{"formula": "FrRbKNaOBr2", "sg": "Imm2", "xc": "r²SCAN", "density ρ [g/cc]": 3.958, "mean nearest-neighbour distance [angstrom]": 2.811, "unit-cell parameter a [angstrom]": 4.636, "unit-cell edge length b [angstrom]": 5.459, "c [angstrom]": 18.12, "K–neighbour distance averaged over the 2 closest atoms [angstrom]": 2.730}
{"formula": "VPd", "sg": "Pmma", "xc": "MACE-MPA-0 (machine-learned potential)", "lowest zone-center optical phonon frequency (negative if imaginary) [cm^-1]": 66.70}
{"formula": "Sc6Sn2O", "sg": "Fm-3m", "xc": "HSE", "theoretical Eg [eV]": 0.00}
{"formula": "ordered Mg0.25Hg0.5Zn0.25Te", "sg": "Pmm2", "xc": "HSE12", "theoretical Eg [eV]": 1.41}
{"formula": "Cu10InSn", "sg": "C2/m", "case": "-2.4% equibiaxial strain in (010)", "xc": "r²SCAN", "unit-cell parameter a [angstrom]": 7.554, "unit-cell edge length b [angstrom]": 7.929, "c [angstrom]": 5.477, "density ρ [g/cc]": 9.364, "mean nearest-neighbour distance [angstrom]": 2.496, "d_min(Sn–first shell) [angstrom]": 2.595}
{"formula": "ScZrZn", "sg": "P4/nmm", "case": "constrained to the ScZrAl lattice", "xc": "r²SCAN", "mean nearest-neighbour distance [angstrom]": 2.966, "average nearest-neighbor distance at the 12-coordinate Zn site [angstrom]": 3.025}
{"formula": "CGe", "sg": "Pmm2", "xc": "AM05", "remark": "doubtful", "density of states N(E) averaged over approximately EF ± 0.2 eV [states/eV per atom]": 0.090}
{"formula": "CaCd2Zn2Te5", "sg": "R3m", "case": "uniaxial [0001] strain of +1.5%", "xc": "LDA (VWN)", "theoretical lowest direct bandgap [eV]": 0.462}
{"formula": "Heusler YPd2Sn", "xc": "r²SCAN", "mean atomic volume [Å3/atom]": 19.2, "experimental value": "volume 18.96 Å³/atom (diffraction)"}
{"formula": "MgNi2Al", "sg": "P4/mmm", "case": "uniaxial [110] strain of +2.25%", "xc": "r²SCAN", "density of states N(E) averaged over approximately EF ± 0.2 eV [states/eV per atom]": 0.538, "average vF [10⁵ m/s]": 4.947, "energy difference ΔE with respect to the unstrained lattice [meV per atom]": 3.085, "uniaxial stress (+ tensile, − compressive) [GPa]": 3.762}
{"formula": "ordered Zr0.5Hf0.5N", "sg": "Pmmn", "xc": "PET-OMAD-S (machine-learned potential)", "mean atomic volume [Å3/atom]": 11.6}
{"formula": "MgZr2Rh", "sg": "P4mm", "case": "uniaxial [110] strain of +0.5%", "xc": "MS-B86bl", "mean atomic volume [Å3/atom]": 19.8}
{"formula": "TiTaC", "sg": "P21/m", "xc": "vdW-DF2", "density of states N(E) averaged over approximately EF ± 0.2 eV [states/eV per atom]": 0.840}
{"formula": "CoAs2", "sg": "P21/c", "xc": "HSE", "theoretical lowest direct bandgap [eV]": 0.383, "experimental value": "band gap 0.35 eV (thermal gap, approximate)"}
{"formula": "Pb3Se4", "sg": "C2/m", "xc": "GGA-PBEsol", "formation energy [eV per atom]": -0.30}
{"formula": "zinc-blende GaAs", "sg": "F-43m", "case": "+6.75% shear strain between [001] and [110]", "xc": "r²SCAN", "remark": "without LO-TO splitting", "highest optical phonon frequency at Γ [cm^-1]": 274, "experimental value": "unstrained GaAs (F-43m): highest zone-centre phonon 269 cm⁻¹ (far-infrared ellipsometry)"}
{"formula": "InNbO4", "sg": "P21/c", "xc": "r²SCAN", "theoretical lowest direct bandgap [eV]": 2.532}
{"formula": "MgMo2O4", "sg": "Fd-3m", "case": "at 6 GPa", "xc": "BLYP", "theoretical Eg [eV]": 0.00}
{"formula": "Zn3Ir", "sg": "I4/mmm", "xc": "HSEsol", "remark": "without LO-TO splitting", "highest optical phonon frequency at Γ [cm^-1]": 211}
{"formula": "Rb2SrCd2S4", "sg": "C2/m", "case": "-2% equibiaxial strain in (001)", "xc": "r²SCAN", "lowest zone-center optical phonon frequency (negative if imaginary) [cm^-1]": 49.71, "mean clamped-ion dielectric constant": 4.111, "isotropically averaged refractive index n(λ → ∞)": 2.027}
{"formula": "Ag3AuO2", "sg": "R-3m", "xc": "GGA-PBEsol", "mean atomic volume [Å3/atom]": 17.3}
{"formula": "tetragonal YC2", "sg": "I4/mmm", "case": "-1% uniaxial strain along [110]", "xc": "N12", "theoretical Eg [eV]": 0.00, "experimental value": "unstrained YC2 (CaC2 type (C11a), body-centred tetragonal, I4/mmm): band gap 0 eV (a metal, no gap)"}
{"formula": "Nb2PtNi", "sg": "Cmmm", "xc": "r2SCAN+rVV10", "theoretical Eg [eV]": 0.00}
{"formula": "Li5GaO4", "sg": "P2/m", "xc": "TPSS", "mean atomic volume [Å3/atom]": 8.4, "experimental value": "Li5GaO4 (Pbca): volume 9.60 Å³/atom (diffraction)"}